DFT results

- TiPdAl2 (space group Fm-3m), at 4.5 GPa: DFT (PBEsol) (remark: doubtful) maximum local spin moment 0.675 Bohr magnetons
- orthorhombic-I HfO2 (space group Pbca): SevenNet-0 (machine-learned potential) cell volume per atom 12 Å3/atom [observed: volume = 11.04 Å³/atom (diffraction)]
- monoclinic MgSnO₂ (space group Pm, no. 6), under 7.5 GPa: HSE06@PBE calculated energy band gap 1.6 eV
- CoRhAs (space group P-62m), at 6 GPa: DFT (PBEsol) net magnetic moment μ 0.4 μB/atom
- TiSeTe, 2D sheet, keeping the MoSeTe lattice: RPBE (remark: doubtful) E_vac − EF 4.7 eV
- Al7P3As4 (space group C2), +2% biaxial strain in the (001) plane: RPBE calculated minimum direct energy gap 1.754 eV
- GeSiO4 (space group Cmmm), +1.6% uniaxial strain along [100], other dimensions held: PBE+D3 electron effective mass m* 0.30 m_e
- ZrPtS3Se, sheet: HSE03 calculated minimum direct energy gap 1.926 eV
- tetragonal SnSrTi₂O₆ (space group P4/mmm, no. 123): DFT (PBEsol) softest optical mode frequency at q = 0 (negative if unstable) -159.5 cm-1
- cubic NaLaSn₂O₆ (space group Fm-3m, no. 225), under 5 GPa: r2SCAN meta-GGA a-axis lattice constant 7.992 Å, ρ 6.444 g/cc, mean nearest-neighbor separation 2.164 Å, shortest Na nearest-neighbour distance 2.826 Å, first-shell Na bond distance (max.) 2.826 Å, relative change in volume ΔV/V0 -2.630 %
- trigonal AlYO₃ (space group P3m1, no. 156), under biaxial strain of -1% in the (0001) plane: DFT (PBEsol) (0001) out-of-plane strain 1.659 %
- orthorhombic HfSiO₄ (hafnium orthosilicate) (space group Imm2, no. 44): DFT (PBEsol) cell volume per atom 24 Å3/atom [observed: HfSiO4 (I41/amd): volume = 10.73 Å³/atom (diffraction)]
- MgCuO2 (space group P3m1), P3m1 order with 38% unlike pairs: DFT (PBEsol) cell volume per atom 11 Å3/atom
- rhombohedral Sc₂Hf₃C₄O (space group R3m, no. 160): MACE-MPA-0 (machine-learned potential) bulk modulus B0 205 GPa
- fcc gold, under biaxial strain of +4.5% in the (001) plane: EAM (force field) cell volume per atom 17 Å3/atom [observed: unstrained Au (Fm-3m): volume = 16.88 Å³/atom (293 K, diffraction)]
- CaPb3 (space group Pm-3m): DFT (PBEsol) a-axis lattice constant 4.866 Å, ρ 9.534 g/cc, mean nearest-neighbor separation 3.441 Å [observed: a = 4.901 Å (ordered Cu3Au type)]